Calculated properties

According to HISS, WGeSi (space group C2/m) has a D(E) averaged from about 0.2 eV below to about 0.2 eV above EF of 0.059 states/eV per atom.
According to r²SCAN+D3(BJ), 1T-TiS₂ (uniaxially strained by -1% along [112̄0]) has an atomic volume of 18.9 Å^3/atom. In experiments on unstrained TiS2 (P-3m1), the volume is 19.14 Å³/atom (diffraction).
According to hybrid DFT (HSE06), beta-Co₂As₂O₇ (space group C2/m) (at a pressure of 5 GPa) has a calculated band gap of 3.69 eV.
At the DFT (r2SCAN) level, ordered Mo₂.₅W₀.₅Co (space group P4̄m2) shows a mass per unit volume of 11.17 g cm⁻³, a mean NN distance of 2.509 Å, a unit-cell edge length a of 4.867 Å, a c-axis length of 4.905 Å, an average distance between Mo and its 14 nearest neighbours of 2.836 Å and an average distance between W and its 14 nearest neighbours of 2.833 Å.
According to HSE12, TaCuAg (space group P4/nmm) has a calculated band gap of 0.00 eV.
According to DFT (PBEsol), In₄NPSbAs (space group I4̄) has a polycrystalline shear modulus in the Voigt-Reuss-Hill approximation of 28.84 GPa, a Young's modulus E in the Hill approximation of 75.71 GPa, an elastic tensor component C11 of 94.13 GPa, an elastic tensor component C12 of 54.58 GPa, an elastic tensor component C13 of 55.35 GPa and an elastic tensor component C33 of 87.23 GPa.
According to hybrid DFT (HSE06), CsTaN2 (space group Fd-3m) (on the lattice of CsVN2) has a lowest optical phonon frequency at Γ (imaginary shown as negative) of -350.1 cm⁻¹.
According to SevenNet-l3i5 (machine-learned potential), Cd5SSe3Te (space group R3m) (remark: without LO-TO splitting) has an ω_max(Γ) of 194 cm⁻¹.